When Cs2NaNbSe4 [I-42m] is calculated with r²SCANh, the calculated band-gap energy is 2.7 eV. We ran HISS on monoclinic InAl3SbAs3 [Pm, no. 6] and found that its calculated band-gap energy is 1.8 eV. We ran HSE12s on hexagonal Zr6NiGa2 [P-62m, no. 189] and found that its calculated band-gap energy is 0.0 eV. When Cu2Sb-type MnAlGe (+2% biaxial strain in the (110) plane, other dimensions held) is calculated with HSE12, the calculated band-gap energy is 0.0 eV. When unstrained MnAlGe (P4/nmm) is measured, the band gap is 0 eV (metallic, no gap). When rhombohedral LiLaO2 [R-3m, no. 166] is calculated with HSE06, the calculated band-gap energy is 4.6 eV. When monoclinic Cs4H4TeS3 [Cm, no. 8] is calculated with MS1, the calculated band-gap energy is 1.8 eV. When orthorhombic perovskite KNbO3 (+1.12% shear strain between [001] and [100]) is calculated with LDA, the calculated band-gap energy is 2.1 eV. We ran r2SCAN on monoclinic SrV2O6 [C2/m, no. 12] (at 6 GPa) and found that its calculated band-gap energy is 2.7 eV. When monoclinic ZrIr2SSe5 [Cm, no. 8] (at 4.5 GPa) is calculated with HSE06, the calculated band-gap energy is 0.0 eV. We ran r2SCAN on orthorhombic LaSe2 [Pma2, no. 28] and found that its calculated band-gap energy is 0.5 eV. Experiment gives LaSe2 (P21/c) a band gap of 1.06 eV (film, optical transmission). We ran HSE06 on tetragonal Cd4Zn2Al [I4/mmm, no. 139] (on the lattice of Au4Zn2Al) and found that its calculated band-gap energy is 0.0 eV. We ran HSE06 on orthorhombic Ta3CN2 [Ima2, no. 46] and found that its calculated band-gap energy is 0.0 eV. When PdGa [Pm-3m] is calculated with r²SCAN+SOC, the calculated band-gap energy is 0.0 eV. We ran AM05 on γ-CuBr (at 0.5 GPa) and found that its calculated band-gap energy is 0.5 eV. Measurements on CuBr (F-43m) at ambient pressure find a band gap of 3.0 eV. When tetragonal TaW7 [P4/mmm, no. 123] is calculated with LDA, the calculated band-gap energy is 0.0 eV. We ran HSE06 on trigonal NaGaPH [P3m1, no. 156] and found that its calculated band-gap energy is 2.6 eV. When monoclinic Mg3Pd6Ag2Au [C2/m, no. 12] (+0.8% biaxial strain in the (001) plane) is calculated with HSE06, the calculated band-gap energy is 0.0 eV. We ran r²SCAN+rVV10 on orthorhombic Mg4S2SeTe [Amm2, no. 38] and found that its calculated band-gap energy is 2.2 eV. We ran r2SCAN on orthorhombic AlTaO4 [Cmmm, no. 65] and found that its calculated band-gap energy is 2.4 eV. When trigonal Ca3SrNb2O9 [P-3m1, no. 164] is calculated with DD-RSH-CAM, the calculated band-gap energy is 6.0 eV. When hexagonal MgCd3B8 [P6/mmm, no. 191] is calculated with HSE06, the calculated band-gap energy is 0.0 eV. When monoclinic CdN6 [C2, no. 5] (at 15 GPa) is calculated with HLE17, the calculated band-gap energy is 2.1 eV. We ran v2-sregTM on HfVB4 [Pmmm] (1 + 1 superlattice) and found that its calculated band-gap energy is 0.0 eV. We ran AM05 on orthorhombic Ba2CuNiGe6 [Amm2, no. 38] (at 8 GPa) and found that its calculated band-gap energy is 0.0 eV.